Task: estimate the PET-OMAD-S (machine-learned potential) result for Ti4GaAl3 (Cmmm).
Answer: V/N 15.6 Å3/atom

Q: What does PBEsol give for Ba2CoVO6 (Pmm2, orthorhombic)?
A: The V/N is 12.3 Å3/atom.

Task: estimate the PBEsol result for rutile RuO2.
Answer: V/N 10.3 Å3/atom
Measurements on RuO2 (P42/mnm) find a volume of 10.46 Å³/atom (diffraction).

Q: What does PBEsol give for Ce2LaO3 (P-3m1, trigonal)?
A: The V/N is 15.4 Å3/atom.

Q: What does r2SCAN give for TiSi3O8 (Cmmm, orthorhombic)?
A: The V/N is 8.4 Å3/atom.

Q: What does PET-OMAD-S (machine-learned potential) give for alpha-quartz GeO2?
A: The V/N is 13.6 Å3/atom.
Experimentally, it has a volume of 13.53 Å³/atom (diffraction).

Q: What does SevenNet-l3i5 (machine-learned potential) give for Li2In2Sn2Sb3As (Fmm2)?
A: The V/N is 30.8 Å3/atom.

Q: What does PET-MAD-S 1.6 (machine-learned potential) give for Sr2HfSnO6 (P4/mmm, tetragonal) (at p = 12 GPa)?
A: The V/N is 12.8 Å3/atom.

Task: estimate the PBE result for CuSnF6 (R-3).
Answer: V/N 14.5 Å3/atom
As measured, it has a volume of 13.12 Å³/atom (diffraction).

Q: What does MACE-MPA-0+D3(BJ) (machine-learned potential) give for vacancy-ordered double perovskite K2SnBr6 (Fm-3m, cubic)?
A: The V/N is 32.5 Å3/atom.

Task: estimate the PBEsol result for RbC8 (P6/mmm, hexagonal) (-1.5% (0001) biaxial strain).
Answer: V/N 13.1 Å3/atom

Q: What does PET-OMat-S (machine-learned potential) give for Na2Mn3VO8 (R-3m, rhombohedral)?
A: The V/N is 11.8 Å3/atom.